First-principles data

Formula; Symmetry; Theory; V/N [Å³/atom]; measured
NbW3S4Se4; Cm; PBE+D3(BJ); 18.9; -
RhCuAl4; I422; PET-OMAD-S (machine-learned potential); 14.9; -
PbAs2O6; P-31m; PBE; 13.2; -
CsRbSnI6; F-43m; PBEsol+D3(BJ); 38.2; -
K2PtC2; P-3m1; PBE; 24.5; -
Mo2WS6; Cm; SevenNet-l3i5+D3(BJ) (machine-learned potential); 17.3; -
Al3Cu; Pm-3m; PBEsol; 14.8; -
Ta3Nb4VC6N2; Cm; r2SCAN; 11.1; -
spinel CdIn2O4; Fd-3m; PW91; 14.5; volume 13.75 Å³/atom (diffraction)
CaCdPb; P-62m; PBEsol; 27.0; -
TiPtSi2; Pmn21; PBE; 15.5; -
Al5GaN4As2; P31m; r2SCAN; 14.0; -